Task: estimate the vdW-DF2 result for the neutral Ge_{Hg} defect in V6HgGe (space group Pm-3, #200) (calculated in a cell of 32 atoms) (remark: doubtful).
Answer: density of states within about 0.4 eV of the Fermi energy 1.301 states/eV per atom and near-E_F spin polarization -0.48 %

Task: estimate the PBE+D3(BJ) result for a nanosheet of InS (space group P63/mmc, #194) (2 monolayers).
Answer: cleaving energy 0.30 J/m²

Q: What does DFT (PBE) give for the Cd_{Ga} defect in Cu2InGaSe4 (space group I-4, #82) (on 1 of 4 sublattice sites)?
A: The substitutional energy is 0.45 eV.

Q: What does SevenNet-l3i5 (machine-learned potential) give for Sn2SeTe (space group R-3m, #166)?
A: The volume per atom is 30.1 Å³/atom.

Task: estimate the DFT (PBE) result for YSc2Al3N6 (space group Cm).
Answer: effective mass of electrons 0.52 m_e

Q: What does HSE06@PBE give for the neutral Te_{i} defect in rock-salt CaTe (calculated in a cell of 32 atoms) (remark: doubtful: the step to a band edge, which was taken from another method's bands, may not hold here)?
A: The calculated largest gap near E_F is 2.255 eV and the calculated occupied-unoccupied gap is 2.255 eV.
In experiments on undoped CaTe (Fm-3m), the optical gap is 4.1 eV.

Q: What does PBE+D3 give for a nanosheet of Sb2S3 (space group R-3m, #166) (1 monolayer)?
A: The ionization energy is 6.12 eV.

Task: estimate the PET-MAD-S 1.6 (machine-learned potential) result for the (11-20) surface of CuPt-ordered Ga2PAs (space group R3m) (6.0 Å film).
Answer: γ_surf 0.80 J/m²

Task: estimate the rev-vdW-DF2 result for the (110) surface of zinc-blende ZnS (space group F-43m) (5.7 Å film).
Answer: ionization energy 6.16 eV
When it is measured, the ionisation energy is 7.5 eV ((110) face, photoemission).

Task: estimate the DFT (PBE) result for YB2C2 (space group P4/mbm, #127).
Answer: volume per atom 10.2 Å³/atom

Task: estimate the DFT (PBEsol) result for the (001) surface of KO4I (space group I41/a) (13.0 Å film).
Answer: E_vac − E_CBM 5.16 eV

Q: What does DFT (PBEsol) give for the (100) surface of SrCaTi2O6 (space group I-42m) (5.4 Å film)?
A: The E_vac − E_CBM is 2.39 eV.

Task: estimate the WC result for rock-salt LaP (space group Fm-3m) (remark: doubtful: it includes the strain energy of another functional's geometry).
Answer: formation energy from the elements -1.57 eV atom⁻¹
Experiment gives it a formation enthalpy of -72.2 kcal/mol (NaCl type).

Q: What does DFT (PBEsol) give for the (11-20) surface of NiAs-type PtBi (space group P63/mmc, #194) (film 6.5 angstroms in thickness)?
A: The average distance from each atom to its closest neighbor is 2.764 Å, the geometric slab thickness excluding atomic radii is 4.367 Å and the minimum nearest-neighbour distance is 2.738 Å.

Task: estimate the DFT (PBEsol) result for a sheet of SnGeSe4.
Answer: ionization energy 5.73 eV

Task: estimate the DFT (PBEsol) result for ZnCd3O4 (space group Pm-3m, #221) (remark: doubtful: the cell and its end members may not have kept one structure).
Answer: mixing enthalpy with respect to Fm-3m CdO and Fm-3m ZnO 69.78 meV/atom

Q: What does HSE06@PBE give for the (100) surface of CdHgS2 (space group Pca21) (7.2 Å film)?
A: The ionization energy is 6.45 eV.

Task: estimate the RPBE result for the La_{Sr} defect in cubic SrTiO3 (on 1 of 8 sublattice sites) (remark: doubtful: it includes the strain energy of another functional's geometry).
Answer: substitutional energy -1.14 eV

Task: estimate the RPBE result for FeNiB2 (space group Pmn21) (remark: doubtful: it includes the strain energy of another functional's geometry).
Answer: formation energy from the elements -0.27 eV atom⁻¹

Q: What does DFT (PBEsol) give for the P_{Si} defect (8-fold site) in Y2Sc2Si3 (space group P-6m2, #187) (on 1 of 12 sublattice sites)?
A: The unit cell dimension a is 4.612 Å, the unit-cell parameter c is 9.435 Å, the mean distance between the dopant and its 8 nearest neighbours is 2.898 Å and the volume change per atom is 1.014 %.

Q: What does DFT (PBE) give for a neutral Ga-on-As antisite in zinc-blende GaAs (space group F-43m) (32-atom cell) (remark: doubtful: the moment doesn't fit the electron count, so bands are partly filled on this k-mesh)?
A: The calculated largest gap near E_F is 0.233 eV and the calculated occupied-unoccupied gap is 0.000 eV.
As measured, undoped GaAs (F-43m) has a band gap of 1.43 eV (bulk).

Task: estimate the DFT (PBE) result for the (11-20) surface of rhombohedral Bi (space group R-3m) (6.9 Å film).
Answer: γ_surf 0.37 J/m²
Experimentally, Bi (phase not stated) has a mean surface energy of 0.5 J/m² (513 K).

Q: What does DFT-LDA give for SnGeS4 (space group P3m1)?
A: The calculated largest gap near E_F is 0.357 eV and the calculated occupied-unoccupied gap is 0.357 eV.

Task: estimate the DFT (PBE) result for the (11-20) surface of WC-type NbN (space group P-6m2) (8.8 Å film).
Answer: density of states within about 0.2 eV of the Fermi energy 0.555 states/eV per atom

Task: estimate the MACE-MPA-0 (machine-learned potential) result for ScAlO3 (space group R3c, #161).
Answer: volume per atom 10.0 Å³/atom
In experiments on ScAlO3 (Pnma), the volume is 9.30 Å³/atom (293 K, diffraction).

Task: estimate the HSE06 hybrid DFT result for the (010) surface of In4AlAs2Sb3 (space group Cm, #8) (film 4.5 angstroms in thickness).
Answer: ionization energy 5.38 eV

Task: estimate the r2SCAN meta-GGA result for InGa3As4 (space group Amm2, #38).
Answer: calculated largest gap near E_F 0.379 eV and calculated occupied-unoccupied gap 0.379 eV
When In0.25Ga0.75As (alloy, F-43m) is measured, the band gap is 1.18 eV (film, strained on GaAs, optical measurement).

Task: estimate the r2SCAN meta-GGA result for the (10-10) surface of wurtzite AlP (space group P63mc, #186) (film 13.4 angstroms in thickness) (remark: doubtful: it includes the strain energy of another functional's geometry).
Answer: γ_surf 0.92 J/m²

Task: estimate the DFT (PBEsol) result for the neutral V_{Ge} defect in phenacite-type Ge3N4 (calculated in a cell of 28 atoms).
Answer: net spin magnetisation per cell 4 μ_B and largest atomic spin magnetic moment 0.733 μ_B

Task: estimate the DFT (PBEsol) result for the (001) surface of Cr3Se4 (space group C2/m, #12) (film 11.2 angstroms in thickness).
Answer: average distance from each atom to its closest neighbor 2.435 Å, geometric slab thickness excluding atomic radii 10.44 Å and minimum nearest-neighbour distance 2.344 Å

Q: What does DFT (PBEsol) give for the neutral Sn_{Si} defect (site 3 of 4) in SnSi4C3Ge2 (space group Cm, #8) (calculated in a cell of 30 atoms)?
A: The average outward displacement of the defect's nearest neighbors is 0.251 Å and the greatest distance moved by any host atom is 0.251 Å.

Q: What does DFT (PBE) give for a sheet of ZrTaSnSe2S4?
A: The average distance from each atom to its closest neighbor is 2.544 Å, the out-of-plane distance between the outermost atoms is 3.232 Å, the unit cell dimension a is 3.641 Å, the unit-cell edge length b is 19.33 Å, the average distance between S and its 3 nearest neighbours is 2.558 Å and the average distance between Se and its 3 nearest neighbours is 2.707 Å.